{"compound": "NaCl-type magnesium telluride", "method": "GW (G₀W₀@PBE)", "calculated bandgap energy [eV]": 1.20, "experiment": "MgTe (F-43m): band gap = 3.5 eV (quoted in the Experimental column of Table 1)"}
{"compound": "InScO3", "space_group": "R-3", "system": "(0001)-plane biaxial strain: +1%", "method": "MACE-MPA-0 (machine-learned potential)", "elastic strain energy [meV/atom]": 2.552, "mean biaxial stress (tension positive) [GPa]": 2.998}